First-principles data

## Li4NiMoO6 in C2, No. 5
DFT-PBE results
mean atomic volume: 9 Å^3/atom

## LiNpF6 in Fm-3m, No. 225
DFT-r2SCAN results
mean atomic volume: 17 Å^3/atom

## Ba3Mn5O8 in P-4, No. 81
r²SCAN+U results
mean atomic volume: 16 Å^3/atom

## RbLiTeO4 in P21/m, No. 11
r²SCAN+rVV10 results
mean atomic volume: 15 Å^3/atom

## LiFeSe2 in R3m
r²SCAN+rVV10 results
mean atomic volume: 23 Å^3/atom

## Li2Mn3S4 in Pban, No. 50
r²SCAN+rVV10 results
mean atomic volume: 20 Å^3/atom

## PrRu2Be3 in P6/mmm, No. 191
DFT-PBE results
mean atomic volume: 14 Å^3/atom

## HgTaS2 in R-3m, No. 166
r²SCAN+D3 results
mean atomic volume: 21 Å^3/atom

## In2S3 in C2/m, No. 12
DFT-r2SCAN results
mean atomic volume: 24 Å^3/atom
experiment: In2S3 (R-3c): volume = 21.83 Å³/atom (diffraction)

## MgAs2Br2 in P-3m1, No. 164
r²SCAN+rVV10 results
mean atomic volume: 26 Å^3/atom

## AlSiP3 in Pnma, No. 62
DFT-r2SCAN results
mean atomic volume: 19 Å^3/atom
experiment: volume = 17.61 Å³/atom (diffraction)

## NdIr2B2 in Fddd
DFT-PBE results
mean atomic volume: 15 Å^3/atom